Crystal  Symmetry  Case  expt.  Theory  Remark  Result
TiZrTe4  P2/m  [010] axis strained by +2.4%, remaining dimensions unchanged  -  rev-vdW-DF2  doubtful  DOS within ~0.2 eV of EF 0.386 states/eV per atom
GeSi3O8  P2/m  +2% biaxial strain parallel to (010)  -  CHGNet 0.3.0 (machine-learned potential)  -  cell volume per atom 8.7 A^3/atom
InGaS2  P-6m2  -  -  PET-OMat-S+D3(BJ) (machine-learned potential)  -  cell volume per atom 23.7 A^3/atom
Cu6InBi  Pmm2  -  -  DFT (PBE)  -  cell volume per atom 15.6 A^3/atom
MgCdS2  P3m1  under uniaxial strain of +3% in the [11-20] direction  -  DFT (PBE)  -  E_strain 3.249 meV/atom; tension-positive uniaxial stress 1.477 GPa
epsilon-titanium monoxide  -  -  -  DFT (PBE)  -  calculated bandgap 0.00 eV
MgZnO2  P3m1  -2.4% uniaxial strain along [11-20]  MgZnO2 (alloy, P63mc): band gap = 4.5 eV (film)  HSE06@PBE  -  calculated min. direct gap 3.416 eV
MnNiF4  Cmmm  +2% biaxial strain in the (001) plane  -  DFT (PBEsol)  -  net magnetization 0.50 μ_B/atom
chalcopyrite lithium indium sulfide  -  -  -  PET-OMat-S (machine-learned potential)  -  compression modulus 37 GPa
yttrium monophosphide  Fm-3m  -  volume = 22.57 Å³/atom (diffraction)  DFT (PBEsol)  -  cell volume per atom 22.0 A^3/atom
SrC2N2Se2  C2/c  under uniaxial strain of -2.4% in the [001] direction  -  PET-MAD-S 1.6 (machine-learned potential)  -  E_strain 1.378 meV/atom; tension-positive uniaxial stress -0.905 GPa
Ge2Si  I4/mmm  -  -  DFT (r2SCAN)  -  mean magnitude of the group velocity on the Fermi surface 11.81 10⁵ m/s
LuGaAl2O6  Cm  -  -  DFT (PBEsol)  -  lowest q = 0 optical phonon frequency ν_opt (minus sign if imaginary) 88.12 cm^-1
Al2TeSe  R3m  -  -  hybrid DFT (HSE06)  -  calculated bandgap 1.62 eV
Pb2SSe  -  2D form  -  DFT (PBE)  -  calculated min. direct gap 1.348 eV
BaPbRu2O6  I-42m  -  -  DFT (r2SCAN)  doubtful: it includes the strain energy of another functional's geometry  formation energy -1.59 eV per atom